{"compound": "YAgGe", "space_group": "P6_3/mmc, no. 194", "method": "HISS", "calculated band gap [eV]": 0.00}
{"compound": "CuCrTe2", "space_group": "R-3m, no. 166", "method": "optB88-vdW", "calculated band gap [eV]": 0.00}
{"compound": "Rb2TeSeS4", "space_group": "P1, no. 1", "method": "DFT-LDA", "calculated band gap [eV]": 1.29}
{"compound": "Zr3Ti3CN2", "space_group": "P31m", "system": "1 + 1 superlattice", "method": "HSE06 hybrid DFT", "calculated band gap [eV]": 0.00}
{"compound": "TiAu5", "space_group": "Cmmm", "method": "r2SCAN meta-GGA", "calculated band gap [eV]": 0.00}
{"compound": "SnSeS", "space_group": "Pc", "system": "2 + 2 superlattice", "experiment": "SnSeS (alloy, P-3m1): band gap 1.59 eV (nanostructure, diffuse reflectance)", "method": "evGW@r²SCAN", "remark": "doubtful: the k-mesh, or the interpolation on it, may be too coarse", "calculated band gap [eV]": 3.30}
{"compound": "L21 TaNi2Al", "experiment": "band gap 0 eV (Heusler, a metal, no gap)", "method": "HSE06 hybrid DFT", "calculated band gap [eV]": 0.00}
{"compound": "ScTi2Co", "space_group": "P2_1/m, no. 11", "method": "optB88-vdW", "calculated band gap [eV]": 0.00}
{"compound": "Nb6AlSb", "space_group": "Pm-3, no. 200", "system": "1 + 1 superlattice", "method": "HSE06 hybrid DFT", "calculated band gap [eV]": 0.00}
{"compound": "LuVCo4", "space_group": "F-43m, no. 216", "method": "PBEsol+DMFT", "calculated band gap [eV]": 0.00}
{"compound": "CoNi3Se2S2", "space_group": "Cmm2, no. 35", "system": "1 + 1 superlattice", "method": "r²SCAN+rVV10", "calculated band gap [eV]": 0.00}
{"compound": "WO2", "space_group": "Pnma, no. 62", "method": "vdW-DF-C09", "calculated band gap [eV]": 0.00}
{"compound": "CeZrS4", "space_group": "P4/nmm, no. 129", "system": "2 + 2 superlattice", "method": "HSE06 hybrid DFT", "calculated band gap [eV]": 0.74}
{"compound": "TaMoRhCu5", "space_group": "Amm2, no. 38", "system": "1 + 1 superlattice", "method": "HSE06 hybrid DFT", "calculated band gap [eV]": 0.00}
{"compound": "InSb2Se", "system": "sheet, two layers, turned 180°, Sb over Se", "method": "HSE06+D3(BJ)", "calculated band gap [eV]": 0.00}
{"compound": "UCo4Sn", "space_group": "F-43m", "method": "DFT-LDA", "calculated band gap [eV]": 0.00}